DFT results

formula; symmetry; case; theory; atomic volume [Å³ per atom]; lab value
Hf2Zr2Al3; P6/mmm, No. 191; -; SCAN; 19.2; -
alpha-GeTe; -; -0.8% biaxial strain parallel to (10-10); r2SCAN; 27.6; unstrained GeTe (Fm-3m): volume = 27.27 Å³/atom (diffraction)
HgCd5S3Se3; P3m1; -; SCAN; 27.0; -
FeGa3; P42/mnm; -; PET-OMAD-S (machine-learned potential); 15.4; volume = 16.07 Å³/atom (diffraction)